First-principles data

Within GGA-PBEsol, Sn₂GeSi₃N₈ [Cc, #9] is found to have an atomic volume of 12.7 A^3/atom. Neutral antisite Hf on the Zr sublattice (HfZr) (site 4 of 5) in NbZr₅HfN₇ [R3m, #160] (42-atom simulation cell) was studied in HISS, where its DOS within ~0.4 eV of E_F equals 0.273 states/eV per atom. Within GGA-PBEsol, MgYNi2Si2 [P-3m1] is found to have a calculated band gap E_g of 0.00 eV. Cd substituting for Zn in a sheet of ZnPS3 (1 in 6) was studied in HSEsol, where its conduction band minimum below the vacuum level equals 3.27 eV. β-Ni₄Mo (100) (5.7 Å thick) was studied in SevenNet-l3i5 (machine-learned potential), where its surface energy equals 2.62 J m⁻². The (110) surface of Ba3Ga4Si2 [C2/m] (4.0 Å film) was studied in GGA-PBEsol, where its work function Φ equals 2.81 eV. Within r2SCAN+rVV10, a Mg dopant on a Cu site (MgCu) (9-fold site) in Cu₃KSe₂ [C2/m, #12] (1 out of 18) is found to have a calculated E_gap (HOMO-LUMO) of 0.000 eV. Sn₂Rh₂Sr [I4/mmm, #139] was studied in GGA-PBEsol, where its K_0 equals 87 GPa. Within GGA-PBEsol, an Er dopant on a Ti site (ErTi) in B2 RuTi (1 out of 16) is found to have a substitutional energy of 1.65 eV. Within HSE, a Pd dopant on a Cu site (PdCu) in CuNb₄Si [P4/mcc, #124] (1 out of 8) is found to have a substitutional energy of -0.58 eV. Within HISS+SOC, Zn₂Pb₃S₂Te₃ [Cm, #8] is found to have a calculated band gap E_g of 1.08 eV. Within GGA-PBEsol, an O dopant on a F site (OF) in CsHF [C2/m, #12] (1 out of 8) is found to have a substitutional energy of 2.50 eV. Within r²SCAN, Zn₅Cd₂S₇ [R3m, #160] is found to have a cell parameter a of 3.891 Å and a c-axis length of 67.68 Å. The neutral N interstitial (Nᵢ) in Y₅Si₃ [I4/mcm, #140] (supercell of 32 atoms, under yttrium-rich conditions) was studied in HSE (remark: doubtful: it includes the strain energy of another functional's geometry), where its ΔE_f equals -2.96 eV. Within HISS, Mg2B [C2/m] is found to have a DOS within ~0.4 eV of E_F of 0.243 states/eV per atom. Mg6NiO8 [Fm-3m] was studied in MACE-MPA-0+D3(BJ) (machine-learned potential), where its atomic volume equals 9.8 A^3/atom. BaCu2Sb2 [P4/nmm] was studied in optB88-vdW, where its DOS within ~0.4 eV of E_F equals 0.317 states/eV per atom. Within PET-OMAD-S (machine-learned potential), a Cu dopant on an Ag site (CuAg) in Al₆AgSr [P4/mmm, #123] (1 out of 4) is found to have a substitutional energy of -0.29 eV. Hf₃Te₂ [I4/mmm, #139] was studied in rVV10, where its cell parameter a equals 3.724 Å and its c-axis length equals 18.48 Å. Experiment gives Hf3Te2 (I4/mmm) a = 3.684, c = 17.901 Å (cell quoted from ICSD entry 75936). AgRhCa₂N [P4/mmm, #123] was studied in r²SCAN, where its cell parameter a equals 5.020 Å and its c-axis length equals 3.795 Å. Within HSE06+D3(BJ), Pt₃TaSe₆Te₂ [P3m1, #156] is found to have a DOS within ~0.4 eV of E_F of 0.255 states/eV per atom. Within r²SCAN, a Pb dopant on an Al site (PbAl) in AlAgYLa [P4mm, #99] (1 out of 8) is found to have a DOS within ~0.4 eV of E_F of 0.652 states/eV per atom. Within TM, Co₂Cu₉Sb [P3̄m1, #164] (remark: not the ground state; doubtful: it includes the strain energy of another functional's geometry) is found to have a ΔH_f of 0.13 eV/atom. Within r²SCAN, ordered AlAs₀.₄Sb₀.₆ (112̄0) [R3m, #160] (8.4 Å thick) is found to have a conduction band minimum below the vacuum level of 4.10 eV.